Computed values

compound  symmetry  experiment  theory  theoretical minimum direct band gap [eV]
BaNb2O6  C2/m  BaNb2O6 (C2221): band gap = 3.77 eV (powder, diffuse reflectance)  GW (G0W0 from r²SCAN)  5.636